Within DFT (PBE), orthorhombic CoPt₂Fe (Pmmm, #47) (remark: doubtful: the average over energy may be far from the value at the Fermi level itself, and can even change the other way) is found to have a mean density of states in a window of roughly ±0.2 eV centred on EF of 0.998 states/eV per atom.
Within SevenNet-0 (machine-learned potential), trigonal AuSbTe₂ (P3m1, #156) is found to have a volume of 37 Å3/atom.
trirutile MgTa₂O₆ (at 8 GPa) was studied in HSE06@PBE, where its computed minimum direct energy gap equals 4.960 eV. Experiment gives MgTa2O6 (P42/mnm) an optical gap of 4.28 eV (at an unstated temperature, from the absorption edge in transmission, on a single crystal).
β-SiC was studied in RPBE, where its energy per atom referenced to the Cm structure equals -739.5 meV per atom.
Within GLLB-SC, monoclinic Sc₃Y₂Al₃N₈ (Cm, #8) (-2.4% biaxial strain in the (010) plane) is found to have a directionally averaged hole effective mass (harmonic mean) of 0.623 mₑ.
Within DFT (PBE), Al4NPSb2 (R3m) (at 1 GPa) is found to have a volume of 22 Å3/atom.
Within DFT (PBE), Nb (Im-3m) is found to have a volume of 18 Å3/atom. Experimentally, it has a volume of 17.98 Å³/atom (diffraction).
Within GLLB-SC, gahnite (ZnAl₂O₄) (-1.5% biaxial strain in the (001) plane) (remark: doubtful) is found to have a directionally averaged hole effective mass (harmonic mean) of 1.101 mₑ.
Within DFT (PBEsol), Fe2RuNi (R-3m) (on the lattice of Fe2CoNi) is found to have a mean Fermi velocity ⟨vF⟩ of 2.859 10⁵ m/s and a largest local spin magnetic moment μ_spin of 1.654 μB.
Within PET-OMAD-S (machine-learned potential), trigonal WNbRh₃Al₇ (P312, #149) is found to have an elastic modulus C44 of 59.22 GPa, a ν (Hill average) of 0.318, a longitudinal wave speed cL in a polycrystal of 5.716 km s⁻¹, a transverse elastic wave velocity in the polycrystal of 2.951 km s⁻¹ and a ΘD (elastic) of 400.7 K.
InGaO3 (Cm) (+1.5% biaxial strain in the (100) plane) was studied in DFT (PBE), where its energy difference ΔE with respect to the unstrained lattice equals 2.756 meV per atom and its average in-plane stress (tensile positive) equals 2.380 GPa.
Within HSE06 hybrid DFT, PbSe (Cmcm) (remark: doubtful) is found to have a computed minimum direct energy gap of 1.313 eV. Experimentally, PbSe (rocksalt, Fm-3m) has a smallest direct gap of 0.29 eV (300 K).